DFT results

Calculations on clinopyroxene-type LiVO3 with hybrid DFT (HSE06) yield a calculated E_g of 4.64 eV. As measured, it has a band gap of 3.1 eV (powder, 295 K, diffuse reflectance).

With DFT (r2SCAN), we obtain for Sc8C2N3 (space group C2/m, #12) an elastic shear modulus of 89 GPa and a modulus of elasticity of 216 GPa.

Calculations on the (102) Hf3Zr2Si4 surface (space group P2_1/c, #14) with DFT (r2SCAN) yield a WF of 3.90 eV.

Calculations on Fe3Al2Si (space group P-3m1) with DFT (r2SCAN) (remark: the magnetic order is undecided) yield a largest atomic magnetic moment of 1.12 μ_B, a magnetization of 0.00 T, an absolute value of the spin polarization at E_F of 0.00 % and a lowest energy among non-FM spin configurations, referenced to FM of -2 meV per magnetic atom.

Calculations on CuC3H6S3I (space group P-1, #2) with hybrid DFT (HSE06) yield a calculated E_g of 2.14 eV.

With hybrid DFT (HSE06), we obtain for NiTi7(CO3)16 (space group P-1, #2) a calculated E_g of 2.38 eV.

Calculations on CsEr6CI12 (space group R-3, #148) with DFT (r2SCAN) (remark: 4f moments left out) yield a total magnetic moment per atom of 0.00 μB per atom.

With DFT (r2SCAN), we obtain for Mg16Hf7NbO32 (space group C2/m, #12) (remark: the magnetic order is undecided) a largest atomic magnetic moment of 0.45 μ_B, a magnetization of 0.02 T and a lowest energy among non-FM spin configurations, referenced to FM of 0.0 meV per magnetic atom.